Simulation summary

## Nb4TaN5 [C2/m], at 5 gigapascals
optB88-vdW results
cell volume per atom: 11 Å³ per atom

## Sr2BaO3 [P-3m1]
RPBE results
cell volume per atom: 20 Å³ per atom

## wurtzite AlAs [P63mc]
PBE results
cell volume per atom: 24 Å³ per atom
expt.: AlAs (F-43m): volume 22.67 Å³/atom (diffraction)

## Fe2CoO4 [Fd-3m], biaxial ε∥ = +1.5%, (001) plane
LAK results
remark: doubtful
cell volume per atom: 11 Å³ per atom

## Ga3InCu4O8 [P-3m1], biaxial ε∥ = -1%, (10-10) plane
PBEsol results
cell volume per atom: 11 Å³ per atom

## Cr2CuS4 [C2/m]
PBE results
remark: not the ground state
cell volume per atom: 15 Å³ per atom
expt.: Cr2CuS4 (Fd-3m): volume 16.86 Å³/atom (diffraction)

## VGe2Sb [R3m]
PBEsol results
cell volume per atom: 19 Å³ per atom

## LiAgS [Cmcm]
LDA results
cell volume per atom: 17 Å³ per atom

## InPGe [P63/mmc]
r2SCAN+SOC results
remark: doubtful: it relaxed to a cell whose proportions differ from the given one's by over 8%
cell volume per atom: 23 Å³ per atom

## Nb4WSi [P4/mcc]
PBE results
cell volume per atom: 18 Å³ per atom

## ZrHfCl8 [P2], biaxial ε∥ = +1.5%, (001) plane
PBE+D3(BJ) results
cell volume per atom: 28 Å³ per atom

## periclase (MgO)
r²SCAN results
cell volume per atom: 9 Å³ per atom
expt.: volume 9.44 Å³/atom (diffraction)

## MoNb [Cmmm]
MACE-MPA-0 (machine-learned potential) results
cell volume per atom: 17 Å³ per atom

## Al2CaSrO6 [P4/mmm], +0.75% axial strain in the [001] direction
PBE results
cell volume per atom: 11 Å³ per atom

## Al2PdSi2 [P-3m1]
PET-OMat-S (machine-learned potential) results
cell volume per atom: 17 Å³ per atom

## CuAl [P4/mmm], -0.75% axial strain in the [110] direction
PBEsol results
cell volume per atom: 13 Å³ per atom
expt.: unstrained CuAl (C2/m): volume 14.03 Å³/atom (diffraction)

## Pb5SnS4Se2 [C2/m], +3% uniaxial strain along [010]
PET-OMAD-S (machine-learned potential) results
cell volume per atom: 26 Å³ per atom

## Ni2GeSi [Pmn21], +2% uniaxial strain along [100]
PBE results
cell volume per atom: 13 Å³ per atom

## HgZnSeTe [R3m]
PBE results
cell volume per atom: 30 Å³ per atom

## SnZnN2 [R3m]
PBE results
cell volume per atom: 14 Å³ per atom

## W5TaN6 [Pm], biaxial ε∥ = +1.6%, (001) plane
r²SCAN results
cell volume per atom: 11 Å³ per atom

## CoFe [Pm-3m]
PBE results
cell volume per atom: 12 Å³ per atom
expt.: volume 11.66 Å³/atom (diffraction)

## Ba2TiTaO6 [P4/mmm], -1% biaxial strain in the (001) plane
PBE results
cell volume per atom: 13 Å³ per atom

## Zr2AlKO6 [P4/mmm]
PBEsol results
cell volume per atom: 13 Å³ per atom

## Te [Pm-3m]
rSCAN results
cell volume per atom: 32 Å³ per atom
expt.: Te (P3121): volume 33.94 Å³/atom (diffraction)

## Si2CSn [R3m], at 4 gigapascals
LDA results
cell volume per atom: 15 Å³ per atom

## AlZnCo [F-43m]
PBEsol results
cell volume per atom: 14 Å³ per atom

## P2FeGaO6 [R3m]
MACE-MPA-0 (machine-learned potential) results
cell volume per atom: 14 Å³ per atom

## Sn2SeTe [R-3m], at 3 gigapascals
r²SCAN results
cell volume per atom: 28 Å³ per atom

## SnTiO4 [F-43m]
r²SCAN results
cell volume per atom: 26 Å³ per atom

## Cs [Im-3m]
PBE+D4 results
cell volume per atom: 119 Å³ per atom
expt.: volume 111.66 Å³/atom (78 K, diffraction)

## Ca2Sr2As2O [Imm2]
SevenNet-0 (machine-learned potential) results
cell volume per atom: 26 Å³ per atom